formula; space group; case; theory; volume [Å³ per atom]; experimental value
monoclinic MgZn5O6; Cm; -; MACE-MPA-0+D3(BJ) (machine-learned potential); 12; -
rhombohedral SnCdTe2; R-3m; P = 3 GPa; PET-OMAD-S (machine-learned potential); 27; -
tetragonal TiAlC2; P4/mmm; -; DFT-r2SCAN; 10; -
cubic Hf4Co7Ge6; Im-3m; biaxially strained by +2.4% in the (110) plane; DFT-PBEsol; 14; -
orthorhombic TaNbW2C2N2; Pmm2; biaxially strained by +3% in the (001) plane; DFT-r2SCAN; 11; -
Ga2AlN3; P3m1; -1.2% biaxial strain in the (10-10) plane; PET-OMAD-S (machine-learned potential); 11; -
quartz-type GaPO4; -; -; MACE-MPA-0 (machine-learned potential); 14; volume 12.60 Å³/atom (173 K, diffraction)
trigonal Ti8Al4CN3; P-3m1; biaxially strained by +0.75% in the (10-10) plane; PET-OMat-S (machine-learned potential); 14; -
BiAsPI; P3m1; -; DFT-PBEsol; 26; -
rhombohedral Li3Cr3NiO8; R-3m; -; PBE+U; 10; -
monoclinic Cs3Bi7Se12; Cm; -; PET-OMat-S+D3(BJ) (machine-learned potential); 33; volume 33.29 Å³/atom (293 K, diffraction)
ThCr2Si2-type YIr2Si2; -; P = 6 GPa; SevenNet-0 (machine-learned potential); 16; YIr2Si2 (P4/nmm) at ambient pressure: volume 16.12 Å³/atom (293 K, diffraction)
hexagonal Al2SeS; P-6m2; -; PBE+D3(BJ); 23; -
cubic ZnTe; F-43m; biaxially strained by -2% in the (110) plane; DFT-PBE; 29; unstrained ZnTe (F-43m): volume 28.22 Å³/atom (diffraction)
orthorhombic KLi2MnO3; Cmcm; -; PBE+U; 13; -
zinc-blende ZnS; F-43m; +0.5% biaxial strain in the (111) plane; CHGNet 0.3.0 (machine-learned potential); 20; unstrained ZnS (F-43m): volume 19.09 Å³/atom (diffraction)
LiCaF3; Cmcm; -; PET-MAD-S 1.6 (machine-learned potential); 13; -
orthorhombic ZrO2; Pca21; -; PET-OMat-S (machine-learned potential); 12; volume 11.28 Å³/atom (diffraction)
orthorhombic PbTiO3; Amm2; -; PET-OMAD-S (machine-learned potential); 12; PbTiO3 (P4mm): volume 12.62 Å³/atom (298 K, diffraction)
trigonal GaAlNAs; P3m1; biaxially strained by -1% in the (0001) plane; DFT-PBE; 17; -
tetragonal PdAuSb; P4/nmm; -; MACE-MPA-0 (machine-learned potential); 22; -
cubic LiYCu4; F-43m; -0.75% uniaxial deformation along [110]; DFT-PBEsol; 15; -
cubic Pb2HfRuO6; Fm-3m; -; DFT-PBE; 13; -
CdMg4O5; I-4m2; -2.4% biaxial strain in the (001) plane; PET-OMat-S (machine-learned potential); 13; -
tetragonal Cs3Rb2Br2I3; I4/mmm; +1.6% uniaxial deformation along [001]; DFT-PBEsol; 50; -
Cu2Sc2S3Se; C2; -1% uniaxial strain along [100]; DFT-PBEsol; 21; -
orthorhombic La2Ni2Ga3Al; Amm2; biaxially strained by -1.5% in the (010) plane; DFT-PBE; 20; -
Zr3TiO8; Pmm2; -; DFT-PBEsol; 11; -
ScInYN3; P-3m1; -0.75% biaxial strain in the (0001) plane; MACE-MPA-0+D3(BJ) (machine-learned potential); 13; -
orthorhombic MgCr2O4; Cmc21; -; CHGNet 0.3.0 (machine-learned potential); 10; MgCr2O4 (Fd-3m): volume 10.33 Å³/atom (diffraction)
monoclinic GeSiN2O; Cm; biaxially strained by -3.6% in the (001) plane; DFT-PBEsol; 12; -
monoclinic MgZnO2; Cm; biaxially strained by +1.5% in the (001) plane; DFT-PBEsol; 12; -